## trigonal Zr3Hf2S7Se3 (space group P3m1, No. 156)
LAK results
hole eff. mass (directional harmonic avg.): 0.380 m_0

## cubic TiSrO3, +1% [001] uniaxial strain
GGA-PBE results
remark: without LO-TO splitting
highest optical phonon frequency at Γ: 509 cm-1
expt.: unstrained TiSrO3 (cubic perovskite, Pm-3m): highest zone-centre phonon 546 cm⁻¹ (earlier experimental reports)

## hexagonal La2O3 (space group P-3m1, No. 164), ε_biax = -2.4% in the (0001) plane, all other strains zero
PET-OMat-S+D3(BJ) (machine-learned potential) results
frequency of the lowest Γ-point optical mode (negative values denote imaginary frequencies): 106.6 cm-1

## rhombohedral LaAlO3 (space group R-3c)
LAK results
remark: doubtful: it includes the strain energy of another functional's geometry
heat of formation: -3.7 eV per atom
expt.: formation enthalpy -1801.6 kJ/mol (perovskite, 298 K)

## tetragonal SnTiCa2O6 (space group P4/mmm, No. 123), at the lattice parameters of Pb2TiSnO6
MACE-MPA-0 (machine-learned potential) results
frequency of the lowest Γ-point optical mode (negative values denote imaginary frequencies): -195.7 cm-1

## cubic WNiSrBaO6 (space group F-43m, No. 216), -1.6% [001] uniaxial strain
r²SCAN results
density: 7.385 g cm⁻³
average nearest-neighbor distance ⟨dNN⟩: 2.111 angstrom
smallest first-neighbour distance of strontium: 2.810 angstrom
longest Sr bond length in the first coordination shell: 2.839 angstrom
average lateral strain: 0.495 %

## hexagonal VK2CS (space group P-6m2, No. 187)
DFT-LDA results
near-Fermi-level density of states (DOS, window half-width ≈ 0.2 eV): 0.654 states/eV per atom
spin polarization around the Fermi energy: 31.98 %
max. atomic spin moment ms: 1.207 μ_B

## hexagonal InPd (space group P-6m2, No. 187)
MACE-MPA-0 (machine-learned potential) results
cell volume per atom: 19 Å3/atom